DFT results

PBE run on orthorhombic CrWB2 [Amm2] finished: average DOS within approximately ±0.2 eV of the Fermi level = 0.584 states/eV per atom, mean carrier speed at the Fermi energy = 4.052 10⁵ m/s
PBEsol run on orthorhombic CoNiB2 [Pmn2_1], (1 0 0) surface, 4.5 Å thick film finished: average distance from each atom to its closest neighbor = 1.915 Å, separation of the film's two opposite outermost atomic planes = 2.883 Å, shortest interatomic distance d_min = 1.790 Å
r2SCAN run on Sn4Cu3Au [P-3m1] (remark: doubtful: it includes the strain energy of another functional's geometry) finished: heat of formation = 0.0 eV/atom
PBEsol run on cubic ordered InAs0.25P0.75 [P-43m], neutral P-site vacancy, supercell of 32 atoms finished: computed HOMO-LUMO gap = 0.000 eV
MACE-MPA-0 (machine-learned potential) run on monoclinic CuAl4 [C2/m] finished: heat of formation = 0.0 eV/atom
PET-OMat-S (machine-learned potential) run on GaSe [P63/mmc], (11-20) surface, 7.7 Å film finished: γ_surf = -0.1 J/m²
MACE-MPA-0 (machine-learned potential) run on rhombohedral ordered Zn0.5Cd0.5Si0.5Ge0.5O3 [R3] finished: heat of formation = -1.8 eV/atom
PET-MAD-S 1.6 (machine-learned potential) run on chalcopyrite cadmium germanium diarsenide, (1 1 0) surface, 6.4 Å thick film finished: γ_surf = 0.6 J/m²
HSEsol run on Na2InGa3O6, sheet (remark: doubtful) finished: E_vac − E_CBM = 3.5 eV
PW91 run on tetragonal lithium tetrathiophosphate (Li3PS4) [I-42m], (1 0 0) surface, 5.5 Å thick film finished: ionization potential (IP) = 5.5 eV
GFN1-xTB (tight binding) run on orthorhombic Si6CGe5 [Pmm2], neutral C-site vacancy, supercell of 48 atoms finished: computed HOMO-LUMO gap = 0.000 eV
HSE06@PBE run on Na2Se, (110) film, about 10 Å thick, with Ag for the outermost Na finished: ionization potential (IP) = 6.2 eV
LDA run on trigonal ordered In0.5Ga0.5P0.5Sb0.5 [P3m1], Si atom occupying a P lattice site, +2% biaxial strain in the (0001) plane (indexed on the ordered cell), 25% Si doping finished: average DOS within approximately ±0.4 eV of the Fermi level = 0.210 states/eV per atom
LDA run on tetragonal lead titanium oxide (PbTiO3) [P4mm] finished: lattice constant a = 3.865 Å, unit-cell parameter c = 4.030 Å [lab value: a = 3.905, c = 4.152 Å (tetragonal, 298 K)]
PBE run on alpha-titanium, (11-20) surface, 5.9 Å thick film finished: electron work function = 3.2 eV [lab value: Ti (P63/mmc): work function 4.3 eV]
HSE06@PBE run on MgZnO2 [Pmc21], (010) surface, 11.2 Å film finished: E_vac − E_CBM = 3.0 eV
PBEsol run on orthorhombic ordered Sn0.5Si0.5O2 [C222_1] finished: lowest zone-centre optic mode frequency (negative when imaginary) = 60.80 1/cm
MEAM (force field) run on hcp palladium finished: volume = 15 Å³/atom [lab value: Pd (Fm-3m): volume 14.71 Å³/atom (diffraction)]
PBE+D3(BJ) run on hexagonal BaBe3O4 [P-62c], Cl atom occupying an O lattice site (5-fold site), 1 of 32 replaced finished: computed maximum gap around the Fermi energy = 3.395 eV, computed HOMO-LUMO gap = 0.693 eV
PBEsol run on rhombohedral ordered Cd0.6Hg0.4S [R3m], neutral Cd-site vacancy (site 3 of 3), supercell of 30 atoms (remark: doubtful) finished: net spin magnetic moment per cell = 0.305 Bohr magnetons, largest single-site spin moment (m_max) = 0.046 Bohr magnetons
HSE06@PBE run on gamma-lithium metaaluminate, (0 0 1) surface, 9.4 Å thick film finished: computed band-gap energy = 5.5 eV
PBEsol run on Ba2TiMnO6 [Fm-3m], neutral O vacancy, 30-atom cell (remark: not the ground state) finished: mean outward relaxation of the nearest neighbours around the defect = 0.106 Å, maximum host-atom displacement Δr_max = 0.167 Å
HSE06 run on WC-type zirconium monosulfide finished: computed band-gap energy = 0.0 eV [lab value: ZrS (NaCl type, Fm-3m): band gap 0 eV (a metal, no gap)]
PBEsol run on hexagonal MoNiP [P-62m] finished: average DOS within approximately ±0.4 eV of the Fermi level = 0.653 states/eV per atom